Computed values

RuIrCo in P3m1, no. 156, at 3 GPa; GGA-PBEsol; cell volume per atom 13 Å³/atom
AuTe2I in Pmma, no. 51, under biaxial strain of +2.4% in the (001) plane; GGA-PBE; cell volume per atom 33 Å³/atom [experimental value: unstrained AuTe2I (Pmma): volume 30.24 Å³/atom (diffraction)]
AgAsO3 in C2/c, no. 15, +5.4% shear deformation between [100] and [010]; rVV10; calculated band gap Eg 0.6 eV
ScGe2TaO6 in P4/mmm, no. 123; GGA-PBEsol (remark: doubtful); hole effective mass (harmonic mean over directions) 1.732 mₑ
cubic PbTiO3 in Pm-3m, started as Pmmm; r²SCAN (remark: doubtful: it includes the strain energy of another functional's geometry); energy relative to the I4/m phase 27.79 meV atom⁻¹
GeSi3O8 in C2, no. 5; GGA-PBEsol; hole effective mass (harmonic mean over directions) 2.407 mₑ
vanadium hemicarbide in P-3m1, no. 164; LDA; density of states within about 0.2 eV of the Fermi energy 0.543 states/eV per atom; average band velocity magnitude at EF 2.042 10⁵ m/s
LuSi2NbO8 in I-4m2, +2.4% biaxial strain in the (100) plane; GGA-PBEsol; cell volume per atom 11 Å³/atom
lanthanum lutetium oxide in P3m1, no. 156, (0001) biaxial strain, ε∥ = +2%, ε⊥ = 0; WC; energy relative to the unstrained structure 12.24 meV atom⁻¹; half-trace of the in-plane stress tensor (compression negative) 6.856 GPa
γ-CuBr in F-43m, -1% biaxial strain in the (111) plane; GFN1-xTB (tight binding); hole effective mass (harmonic mean over directions) 2.010 mₑ; energy relative to the unstrained structure 1.062 meV atom⁻¹; half-trace of the in-plane stress tensor (compression negative) -0.692 GPa [experimental value: unstrained CuBr (F-43m): hole mass 1.4 m_e]
lithium metahafnate in C2/m, no. 12, under biaxial strain of +1% in the (001) plane; GGA-PBE; cell volume per atom 11 Å³/atom
Ba2SrTi3O9 in Amm2, no. 38; r²SCAN; formation energy from the elements -3.5 eV atom⁻¹